DFT results

compound, space group, case, functional, calculated Eg (direct) [eV], lab value
cubic PTO, "Pm-3m, #221", at 16 GPa, DFT (PBE), 1.558, -
wurtzite cadmium telluride, "P6_3mc, #186", -, B3LYP, 1.886, "CdTe (P63mc): band gap 1.47 eV (film, UV-Vis absorption)"
ZrPCl, P3m1, "+1.6% biaxial strain in the (0001) plane, other dimensions held", GW (G₀W₀@PBE), 2.677, -
Sc2GaAlO6, R3, -, hybrid DFT (HSE06), 6.331, -
rutile titania, -, -0.75% isotropic strain within the (001) plane, B3LYP, 3.647, "unstrained TiO2 (rutile, P42/mnm): smallest direct gap 3.2 eV"
ScInN2, P4/mmm, +2.25% shear strain between [100] and [001], hybrid DFT (HSE06), 2.017, -
HfSi7C8, "Pm, #6", -, HSE06@PBE, 2.794, -
Pt2SnS3Se3, "P3m1, #156", uniaxial [11-20] strain of -0.75%, GLLB-SC, 1.263, -
boron nitride, "Fmm2, #42", uniaxial [010] strain of +2%, DFT (PBE), 4.531, "BN (hexagonal layered, P63/mmc): smallest direct gap 6.36 eV (film, 300 K, photocurrent excitation spectroscopy)"
GeSb2STe3, -, "2D sheet, uniaxial strain of -1.5% in the sheet plane, transverse to the shortest primitive vector", HSE03, 0.518, -
ordered Ga0.5Al0.5N, "P3m1, #156", +1% isotropic strain within the (0001) plane, HSE06@PBE, 3.480, -
ordered GaSe0.5S0.5, "P6_3mc, #186", -, HSE06@PBE, 1.993, -
ZnMg2O3, "P-6m2, #187", "+1% equibiaxial strain in (0001), other strain components zero", DFT (LDA), 2.202, -
Y2NAs, "P3m1, #156", -, DFT (PBEsol), 1.307, -
Al3ScO6, "R3, #146", using the GaAl3O6 cell parameters, DFT (PBE), 5.502, -
zirconium(IV) sulfide, -, 2D sheet, PBE0@PBE, 3.522, -